Zr3TiSi4 (Pm), Al substituting for Si (site 2 of 4), 1 in 16 | MACE-MPA-0 (machine-learned potential) | ΔE<sub>sub</sub>: 0.90 eV
AuCd3 (Pm-3m), (111) surface, 9.8 Å film | DFT (PBEsol) | avg. NN distance r<sub>NN</sub>: 2.935 Å | film thickness measured between the outermost atomic centers: 7.701 Å | minimum interatomic distance: 2.916 Å
Ti<sub>3</sub>CN<sub>2</sub> (P-3m1) | DFT (PBE) | V/N: 9.8 A^3/atom
Pb<sub>2</sub>Rh<sub>3</sub>Se<sub>2</sub> (R-3m) | DFT (PBEsol) | lattice parameter a: 5.718 Å | lattice constant c: 14.38 Å [measured: a = 5.724 Å (X-ray diffraction)]
MoSTe (Cm), 2D sheet, 2 layers | HSE06@PBE (remark: doubtful) | ionization potential (IP): 4.62 eV
β-NaFeO2-type MgSiN<sub>2</sub> (100), 10.6 Å film | DFT-LDA | electron affinity χ: 2.94 eV
famatinite-type Cu<sub>3</sub>SbSe<sub>4</sub> (100), 5.6 Å film | r2SCAN meta-GGA | electronic density of states near the Fermi level (within about 0.2 eV): 0.460 states/eV per atom
Li2Zn2SbP (P-4m2) | PET-MAD-S 1.6 (machine-learned potential) | elastic-constant Debye temperature T<sub>D</sub>: 371.6 K
Cu<sub>3</sub>InO<sub>2</sub> (0001) (R-3m), 9.8 Å film | DFT (PBEsol) (remark: doubtful: it includes the strain energy of another functional's geometry) | specific surface energy: 0.25 J/m²
rutile SnO<sub>2</sub> (001) (P4<sub>2</sub>/mnm), 8.0 Å film | HSE06@PBE | theoretical minimum direct band gap: 2.168 eV [measured: bulk SnO2 (P42/mnm): band gap = 3.47 eV (298 K)]
Nb<sub>2</sub>O<sub>5</sub>, V<sub>Nb</sub><sup>0</sup> defect (5-fold site) in a sheet, 28-atom cell, O-rich | MACE-MPA-0 (machine-learned potential) | formation enthalpy: 2.69 eV
Mo<sub>2</sub>Nb (0001) (P-3m1), 8.4 Å film | DFT (PBE) | WF: 3.97 eV
NiVF (11-20) (R3m), 5.2 Å film | DFT (PBE) | specific surface energy: 1.18 J/m²
CdLi<sub>3</sub> (110) (Fm-3m), 9.3 Å film | DFT-LDA | specific surface energy: 0.85 J/m²
SnGeSi<sub>4</sub> (11-20) (P3m1), 6.1 Å film, hydrogen-capped | r2SCAN meta-GGA | surface formation energy with respect to the bulk and H<sub>2</sub> molecules: 0.136 J/m²
Al<sub>9</sub>Fe<sub>2</sub>Ba (P6/mmm), V<sub>Al</sub><sup>0</sup> defect (10-fold site), 24-atom cell, from the pure elements | DFT (PBE) (remark: doubtful: it includes the strain energy of another functional's geometry) | formation enthalpy: 2.01 eV
Ge<sub>8</sub>S<sub>4</sub>Te<sub>3</sub>Se (Cm) | rev-vdW-DF2 | average distance from Se to its 3 nearest neighbors: 2.584 Å | average distance from Te to its 3 nearest neighbors: 2.760 Å
Zn<sub>4</sub>MgS<sub>2</sub>O<sub>3</sub> (Cm) | DFT (PBEsol) | V/N: 14.5 A^3/atom
hexagonal close-packed Pt (11-20), 6.9 Å film | DFT (PBE) | specific surface energy: 1.70 J/m² [measured: Pt (Fm-3m): mean surface energy = 2.28 J/m² (at the melting point)]
PtTe<sub>2</sub>, P<sub>Te</sub> defect in a sheet, 4.17% P | DFT (PBE) (remark: doubtful) | theoretical largest energy gap near the Fermi level: 0.366 eV
Al<sub>3</sub>GaTiZr<sub>3</sub> (Pm) | r2SCAN meta-GGA | V/N: 18.3 A^3/atom
ZnMgTe<sub>2</sub> (11-20) (P3m1), 8.8 Å film | HSE06@PBE | ionization potential (IP): 6.08 eV
SnHgSe2 (Cm), sheet, 2 layers | PBE+D3 | electron affinity χ: 4.52 eV
InS (P6<sub>3</sub>/mmc), Pb<sub>In</sub> defect, 1 in 16 | DFT-LDA (remark: doubtful: it includes the strain energy of another functional's geometry) | ΔE<sub>sub</sub>: 1.49 eV
Bi2Sb2SeTe5 (Pm), sheet, 2 layers | HSE06@PBE (remark: doubtful) | ionization potential (IP): 4.81 eV
Ge<sub>3</sub>Si<sub>2</sub>C (P3m1) | r2SCAN meta-GGA | lattice parameter a: 3.686 Å | lattice constant c: 9.182 Å
WTiO<sub>4</sub> (100) (I-4m2), 5.8 Å film | DFT (PBEsol) | WF: 4.17 eV
Cu<sub>5</sub>PtCo (010) (Cm), 3.9 Å film | DFT (PBEsol) | electronic density of states near the Fermi level (within about 0.2 eV): 0.759 states/eV per atom | spin polarization near the Fermi level: -43.56 % | largest local magnetic moment (spin contribution): 1.837 μB
Be<sub>2</sub>Ge<sub>2</sub>AsP<sub>3</sub> (Pm) | DFT (PBE) | volumetric mass density: 3.710 g/cc | avg. NN distance r<sub>NN</sub>: 2.246 Å | lattice parameter a: 6.479 Å | lattice constant b: 3.741 Å | lattice constant c: 6.485 Å | conventional unit cell angle β: 109.5 deg
GeCu<sub>2</sub>O<sub>4</sub> (Fddd), Sb<sub>Cu</sub> defect, 1 in 8 | DFT (PBEsol) (remark: doubtful) | total magnetization of the cell: 0.086 μB
OsSbSe (100) (P2<sub>1</sub>/c), 11.7 Å film | DFT-LDA | ionization potential (IP): 4.94 eV
GeBiSbSe4 (R3m) | rev-vdW-DF2 | lattice parameter a: 4.061 Å | lattice constant c: 39.14 Å | volumetric mass density: 6.408 g/cc | avg. NN distance r<sub>NN</sub>: 2.812 Å | average interlayer spacing: 13.05 Å